Simulation summary

* Mg3MnO4 (Pmn21): r2SCAN+rVV10 volume 12.1 Å³/atom
* SrV2(P2O7)2 (P-1): r2SCAN+U volume 12.3 Å³/atom
* CaMn2Br6 (Pnnm): r2SCAN+U+rVV10 volume 28.1 Å³/atom
* KNaAg2O4 (Pmmn): r2SCAN meta-GGA volume 16.3 Å³/atom
* Ba2FeOsO6 (Fm-3m): DFT (PBE) volume 13.3 Å³/atom
* CuCl2 (Cc): r2SCAN meta-GGA volume 21.6 Å³/atom [observed: CuCl2 (C2/m): volume = 21.92 Å³/atom (diffraction)]
* rock-salt cobalt(II) oxide (Fm-3m): r2SCAN+rVV10 volume 9.4 Å³/atom [observed: volume = 9.65 Å³/atom (diffraction)]
* BiIrF6 (R-3m): r2SCAN meta-GGA volume 12.3 Å³/atom